ZrPd2In (P63/mmc) by PET-OMAD-S (machine-learned potential) -> elastic stiffness constant C44 29.82 GPa, VRH Poisson's ratio 0.366, longitudinal acoustic velocity (polycrystalline average) 4.524 km/s, polycrystalline shear wave velocity 2.080 km/s, Debye temperature Θ_D from the average sound velocity 265.4 K [experiment: ZrPd2In (Heusler, Fm-3m): Debye temperature = 236 K (ceramic, calorimetric, specific heat)]
Ga2InSrZn (Imm2) by rSCAN -> average volume per atom 22.1 Å^3/atom
Mg2Pd3Sb (P-3m1) by PET-OMat-S (machine-learned potential) -> softest optical mode frequency at q = 0 (negative if unstable) 70.57 cm^-1
NbZr3 (Pmm2) by SOGGA -> average volume per atom 20.8 Å^3/atom